- KH2N (P42/ncm): PBE+D3(BJ) lowest zone-centre optic mode frequency (negative when imaginary) 47.12 1/cm, ε∞ (isotropic average) 2.847, mean long-wavelength refractive index 1.687, Δn (ne − no) -0.093
- KLiTa2O6 (R32): MACE-MPA-0 (machine-learned potential) E_f -2.78 eV/atom
- MgTe (Fm-3m): DFT-PBEsol atomic volume 25.7 Å³/atom; vs observed: MgTe (P63mc): volume = 32.42 Å³/atom (diffraction)
- Sc₂InBN₄ (#10): PET-OMat-S (machine-learned potential) E_f -0.87 eV/atom
- SiGe₇ (#215): DFT-PBEsol length of lattice vector a 5.652 angstrom, ρ_calc 4.934 g/cm^3, mean nearest-neighbor separation 2.433 angstrom
- FeCoSi₄ (#166), under biaxial strain of -1.2% in the (0001) plane: DFT-PBEsol lattice strain Δd/d0 of the (0001) planes 1.409 %
- L12 TaIr₃: DFT-PBE K0 330 GPa
- SnSi₂ (#44): GW (G0W0@PBE) computed lowest direct bandgap 1.121 eV
- VTiCN (#123), uniaxial [001] strain of -2%: DFT (r2SCAN) density of states within about 0.2 eV of the Fermi energy 0.503 states/eV per atom, average electron speed at the Fermi level 5.185 10⁵ m/s
- Al₂PSb (#166): WC density of states within about 0.2 eV of the Fermi energy 0.384 states/eV per atom, average electron speed at the Fermi level 8.568 10⁵ m/s
- D019 YAl₃ (#194), (0001)-plane biaxial strain: -3.6%, cell clamped out of plane: DFT-PBEsol density of states within about 0.2 eV of the Fermi energy 0.430 states/eV per atom, average in-plane normal stress (+ tensile, − compressive) -6.899 GPa
- CsPd₂F₅ (#74), under biaxial strain of +0.75% in the (001) plane: PET-MAD-S 1.6 (machine-learned potential) total energy per atom referenced to zero strain 0.401 meV per atom, average in-plane normal stress (+ tensile, − compressive) 0.496 GPa
- TiAl (#187): EAM (force field) lowest zone-centre optic mode frequency (negative when imaginary) 87.18 1/cm
- magnetite (Fe₃O₄) (#227), P = 2 GPa: DFT (r2SCAN) magnetization M 0.57 μB/atom; vs observed: Fe3O4 (inverse spinel, Fd-3m) at ambient pressure: saturation moment per atom = 0.57 μB
- ScInBN₃ (#164): PET-OMat-S (machine-learned potential) E_f -0.10 eV/atom
- Mo₂RhPt (#25), under biaxial strain of +1.6% in the (100) plane: DFT-PBEsol atomic volume 14.9 Å³/atom